NbMo2Ga2 (P4/mbm) / r²SCAN+rVV10 / volume per atom: 15.5 Å³/atom
Ru2Ir3(22-1) surface (C2/c) / DFT (r2SCAN) / E_surf: 2.88 J m⁻²
Ca2MoO4 (Pbca) / r²SCAN+U / formation enthalpy: -2.80 eV atom⁻¹
Ba2AgScO4 (P4/mmm) / r²SCAN+rVV10 / total magnetic moment per atom: 0.00 μB per atom
Y2IrGa3 (Cm) / r²SCAN+rVV10 / volume per atom: 19.5 Å³/atom
Mg2In2S5 (P-3m1) / hybrid DFT (HSE06) / computed minimum vertical gap between the valence and conduction bands: 2.07 eV / computed electronic band gap Eg with SOC included: 2.04 eV
erbium iron borate (R32) / r²SCAN+U / G-modulus: 63 GPa / E: 169 GPa
aluminum monosulfide (R3m) / DFT (r2SCAN) / total magnetic moment per atom: 0.00 μB per atom
ThCu4Al8 (I4/mmm) / r²SCAN+rVV10 / total magnetic moment per atom: 0.00 μB per atom
α-Ti (P63/mmc), (10-10) surface / DFT (r2SCAN) / E_surf: 2.24 J m⁻²; vs lab value: Ti (P63/mmc): mean surface energy = 1.7 J/m²
TlSr8Cu15O16 (C2/m) / HSEsol / computed VBM–CBM gap: 2.22 eV
beryllium aluminum oxide (Pnma) / DFT (r2SCAN) / formation enthalpy: -3.23 eV atom⁻¹; vs lab value: formation enthalpy = -2301 kJ/mol (298 K, Kubaschewski's thermochemical tables)
Zn16SnGe8Si7N32 (P1) / r²SCANh / volume per atom: 10.9 Å³/atom
NbBrCl4(01-2) surface (P-1) / r²SCAN+rVV10 / E_surf: 0.13 J m⁻²
Zn3Te2Se (Cc), neutral point defect V(Zn) / DFT (r2SCAN) / total magnetic moment change ΔM upon vacancy formation: 0.00 Bohr magnetons
Ti3SnO (Cmcm), (130) surface / DFT (r2SCAN) (remark: on (130), next to Ti) / NH3 dissociation barrier relative to the adsorbed molecule at the r2SCAN level: 0.67 eV / r2SCAN final-state (FS) energy of NH3 split into neighbouring adsorbates: -1.81 eV / r2SCAN transition-state energy for NH3 dissociation: -0.412 eV
Y3N2 (P-3m1) / r²SCAN+D4 / volume per atom: 18.3 Å³/atom
cerium tetraboride (P4/mbm) / DFT-PBEsol / G-modulus: 176 GPa / E: 404 GPa
C49 zirconium disilicide, isolated Ti impurity / DFT (r2SCAN) / E_sol(Ti): -1.35 eV / E_sol(Ti) at the solubility limit: 0.29 eV / ΔV_rel(Ti): -6.1 Å^3
Zr2CdIn (P4/mmm) / DFT (r2SCAN) / formation enthalpy: -0.30 eV atom⁻¹
layered perovskite Sr2VO4, element: V / PBEsol+U+V (U and V by linear response) / largest magnetic moment on any atom calculated with PBEsol+U+V: 0.79 Bohr magnetons
Bi7RhBr8 (P21/c) / r²SCAN+rVV10 / total magnetic moment per atom: 0.00 μB per atom
Li3BaAg (P63/mmc) / r²SCAN+rVV10 / volume per atom: 26.0 Å³/atom
Y5AuTe4 (I4/m) / DFT (r2SCAN) / G-modulus: 34 GPa / E: 86 GPa